Mg2RuIn3 [R-3m] / HSE06 / E_form -0.06 eV/atom
ZnCdTe₂ [Cm, #8] / LDA / E_form -0.39 eV/atom
Sb₂Ga₂PAs₃ [Pmm2, #25] / r2SCAN / E_form 0.10 eV/atom
RhTa₃ [Pm-3n, #223] / PET-OMAD-S (machine-learned potential) / E_form -0.30 eV/atom
Ga₂BaSe₄ [I4/m, #87] / PBEsol / E_form -1.01 eV/atom
NiAl [C2/m] / MS-PBEl (remark: doubtful: it includes the strain energy of another functional's geometry) / E_form -0.60 eV/atom; vs measured: NiAl (Pm-3m): formation enthalpy -133 kJ/mol (give or take 0.018, at room temperature, by solution calorimetry)
La2ScAg3 [P4/mmm] / HSE06 / E_form -0.25 eV/atom
CdNa₂I₄ [Cmmm, #65] / r2SCAN+D3(BJ)-ATM / E_form -1.35 eV/atom